First-principles data

Fe4CoGa2 [R-3m] was studied in LDA, where its computed band gap equals 0.0 eV.

Within OFR2, LaNiAl [C2/m] is found to have a computed band gap of 0.0 eV. In the lab, LaNiAl (phase not stated) shows a band gap of 0 eV (a metal, no gap).

Within HSE06, Sn2NiF6 [P-3] (spins alternating (10-10) planes) is found to have a computed band gap of 4.7 eV.

Within LAK, PuRh3 [Pm-3m] (+3% biaxial strain in the (110) plane, other dimensions held) is found to have a computed band gap of 0.0 eV. Experimentally, unstrained PuRh3 (AuCu3 type, Pm-3m) has a band gap of 0 eV (metallic, no gap).

Within HSE06+D3(BJ), rocksalt HgO is found to have a computed band gap of 0.0 eV. Measurements on HgO (montroydite, Pnma) find a band gap of 1.9 eV.

Within r2SCAN, Ruddlesden-Popper Ba2ZrO4 is found to have a computed band gap of 3.6 eV.

Within PBEsol, Ti2Rh [I4/mmm] (at 2.5 GPa) is found to have a computed band gap of 0.0 eV. As measured, Ti2Rh (phase not stated) at ambient pressure has a band gap of 0 eV (a metal, no gap).

Within HSE06+D3(BJ), Ti3SSe3Te2 [P3m1] is found to have a computed band gap of 0.0 eV.

Ni2CuGa [P4/mmm] was studied in HSE06, where its computed band gap equals 0.0 eV.

ZrTi2MoZn2 [Cmmm] (-3% uniaxial strain along [001]) was studied in HSE06, where its computed band gap equals 0.0 eV.

Within HSE06, Cd2GeSe4 [Aem2] is found to have a computed band gap of 0.5 eV.

Within r2SCAN, LuIn2BiTe4 [P2/m] (on the lattice of LaIn2BiTe4) (remark: doubtful: the gap is so narrow that the bands may be crossed or inverted) is found to have a computed band gap of 0.0 eV.

ZnGa2GeO6 [P-3m1] was studied in B1WC, where its computed band gap equals 0.8 eV.

PtPd4Ag3Au [Imm2] (+3.38% shear strain between [001] and [100]) was studied in SOGGA11, where its computed band gap equals 0.0 eV.

Ga7PAs2Sb4 [R3m] was studied in PBEsol, where its computed band gap equals 0.0 eV.

Within PBEsol, BaScB2O6 [R-3] (+1% uniaxial strain along [1-100]) is found to have a computed band gap of 0.0 eV.

Within HSE06, Sn2Cd6Se6TeS [Imm2] (on the lattice of Sn2Ge6Se6TeS) is found to have a computed band gap of 0.0 eV.

Within HSE06, Ca2PdGa3Al4 [P-4m2] is found to have a computed band gap of 0.0 eV.

Cd4SnSe5 [I-4] was studied in HSE06, where its computed band gap equals 1.9 eV.

V2Re7 [P-3m1] was studied in HSE06, where its computed band gap equals 0.0 eV.

Within r²SCAN+rVV10, Pb2SeTe [Imma] is found to have a computed band gap of 0.4 eV. As measured, PbSe0.5Te0.5 (alloy, Fm-3m) has a band gap of 0.3 eV (300 K, optical gap).

Within DD-r²SCANH, CO2-III [Cmce] (+1.2% uniaxial strain along [100]) is found to have a computed band gap of 11.9 eV.

Within TM, Sr4Zr3O10 [I4/mmm] (+3% uniaxial strain along [100]) is found to have a computed band gap of 3.2 eV.

Within GW (G0W0 from r²SCAN), Mg4S2I3Br [Cm] is found to have a computed band gap of 4.3 eV.

Within HSE06, HfTa2Ge2 [P4/mbm] is found to have a computed band gap of 0.0 eV.

Within HISS+SOC, Ag2CuIn9 [C2/m] is found to have a computed band gap of 0.0 eV.

Within HSE06, Y3CuO6 [P-1] is found to have a computed band gap of 2.2 eV.

SrAsH [R3m] (+0.75% biaxial strain in the (0001) plane) was studied in B1WC, where its computed band gap equals 1.4 eV.

InGa5P2As4 [Pm] (+2.4% biaxial strain in the (001) plane, other dimensions held) was studied in DSH, where its computed band gap equals 1.1 eV.

Within evGW@r²SCAN, C10H10Cl2HgN6O2 [P-1] is found to have a computed band gap of 6.0 eV.

Within TM, Ti5Ru3 [P4/mmm] (+2.4% biaxial strain in the (100) plane) is found to have a computed band gap of 0.0 eV.

Within HSE06, W2Ru7Co [P3m1] (+2.25% shear strain between [1-100] and [0001]) is found to have a computed band gap of 0.0 eV.